{"formula": "LiNbO3-type LiTaO₃", "xc": "GW (G₀W₀@PBE)", "theoretical energy band gap [eV]": 5.21, "experiment": "band gap 4.7 eV"}
{"formula": "rhombohedral CrCl₃", "case": "two-dimensional crystal, 1 layer", "xc": "HSE06 hybrid DFT", "theoretical energy band gap [eV]": 4.04, "experiment": "CrCl3 (2D monolayer of edge-sharing CrCl6 octahedra, R-3): band gap 2.68 eV (monolayer, film, 4.3 K, scanning tunnelling spectroscopy)"}
{"formula": "hexagonal diamond Si", "case": "(0001) slab, 15.8 Å film, hydrogen-capped", "xc": "DFT-LDA", "theoretical energy band gap [eV]": 0.53, "experiment": "bulk Si (4-layer polytype, P63/mmc): band gap 1.2 eV (optical transmission)"}
{"formula": "rhombohedral In₂O₃", "xc": "HSE06 hybrid DFT", "theoretical energy band gap [eV]": 2.73, "experiment": "optical gap 3.7 eV (corundum (α))"}
{"formula": "LuNi2B2C", "sg": "Fmmm", "xc": "DFT (PBE)", "theoretical energy band gap [eV]": 0.00, "experiment": "LuNi2B2C (I4/mmm): band gap 0 eV (a metal, no gap)"}
{"formula": "wurtzite GaP", "sg": "No. 186", "xc": "DFT (PBE)", "theoretical energy band gap [eV]": 1.29, "experiment": "GaP (P63mc): band gap 2.19 eV (nanostructure, film, 10 K, photoluminescence excitation)"}
{"formula": "YTiGe", "sg": "No. 129", "case": "(100) slab, 6.0 Å film", "xc": "DFT-LDA", "theoretical energy band gap [eV]": 0.00}
{"formula": "L21 NbRu₂Al", "xc": "PW91", "theoretical energy band gap [eV]": 0.00}
{"formula": "TiTaO₄", "sg": "No. 109", "case": "(110) slab, 7.1 Å film", "xc": "DFT (PBE)", "theoretical energy band gap [eV]": 0.00}
{"formula": "Mg₂SnZn₃S₃Se₃", "sg": "No. 157", "case": "(101̄0) slab, 18.1 Å film", "xc": "r2SCAN meta-GGA", "theoretical energy band gap [eV]": 1.65}
{"formula": "Li2GaAlO4", "sg": "C2/m", "xc": "HSE06@PBE", "theoretical energy band gap [eV]": 6.23}
{"formula": "Mg₃NP", "sg": "No. 62", "case": "(100) slab, 11.8 Å film", "xc": "DFT-LDA", "theoretical energy band gap [eV]": 1.28}